Simulation summary

α-O7Si2Y2 [No. 2], -0.5% [001] uniaxial strain
functional: DFT (r2SCAN)
lattice constant a: 6.620 Å
length of lattice vector b: 6.642 Å
c lattice constant: 11.97 Å
crystallographic density D_x: 4.381 g/cm^3
mean nearest-neighbour (NN) spacing: 1.732 Å
minimum first-shell distance around Y: 2.185 Å
measured: O7Si2Y2 (P-1): a = 6.587, b = 6.639, c = 12.032 Å (X-ray powder diffraction, on the paper's own axes); unstrained O7Si2Y2 (α, P-1): density 4.18 g/cm³ (theoretical (X-ray) density)

hexagonal Mo3S8V [No. 187], (0001) in-plane biaxial strain of +0.75%
functional: rev-vdW-DF2
lattice constant a: 3.190 Å
c lattice constant: 24.32 Å
crystallographic density D_x: 4.613 g/cm^3
mean nearest-neighbour (NN) spacing: 2.400 Å
minimum first-shell distance around S: 2.359 Å
largest S–ligand distance in the first coordination shell: 2.414 Å

TiCo [Pm-3m], -1.2% uniaxial strain along [111]
functional: DFT (PBEsol)
lattice constant a: 2.932 Å
crystallographic density D_x: 7.037 g/cm^3
mean nearest-neighbour (NN) spacing: 2.512 Å
minimum first-shell distance around Ti: 2.512 Å
largest Ti–ligand distance in the first coordination shell: 2.548 Å
mean lateral strain ε_lat: 0.413 %
measured: unstrained TiCo (CsCl type, Pm-3m): a = 2.986 Å

orthorhombic Ge2Ni4Si2Ti3 [No. 71], (001) in-plane biaxial strain of +1%
functional: DFT (r2SCAN)
lattice constant a: 3.767 Å
length of lattice vector b: 6.397 Å
c lattice constant: 12.22 Å
crystallographic density D_x: 6.537 g/cm^3
mean nearest-neighbour (NN) spacing: 2.402 Å
minimum first-shell distance around Si: 2.306 Å

orthorhombic CoNi3Si4V4 [No. 25], at a pressure of 6 GPa
functional: DFT (r2SCAN)
lattice constant a: 3.766 Å
length of lattice vector b: 3.770 Å
c lattice constant: 10.97 Å
crystallographic density D_x: 5.878 g/cm^3
mean nearest-neighbour (NN) spacing: 2.288 Å
minimum first-shell distance around V: 2.268 Å

orthorhombic Li2O3Ru [No. 71]
functional: DFT (r2SCAN)
lattice constant a: 2.901 Å
length of lattice vector b: 3.968 Å
c lattice constant: 9.039 Å
crystallographic density D_x: 5.201 g/cm^3
mean nearest-neighbour (NN) spacing: 1.989 Å

tetragonal Al4Rh5Tl [No. 123]
functional: DFT (r2SCAN)
lattice constant a: 2.977 Å
c lattice constant: 15.96 Å
crystallographic density D_x: 9.709 g/cm^3
mean nearest-neighbour (NN) spacing: 2.590 Å
minimum first-shell distance around Tl: 2.941 Å
largest Tl–ligand distance in the first coordination shell: 2.977 Å

orthorhombic AgCrF5 [No. 71], ferromagnetic order
functional: DFT (PBEsol)
lattice constant a: 3.791 Å
length of lattice vector b: 6.544 Å
c lattice constant: 8.157 Å
crystallographic density D_x: 4.183 g/cm^3
mean nearest-neighbour (NN) spacing: 1.893 Å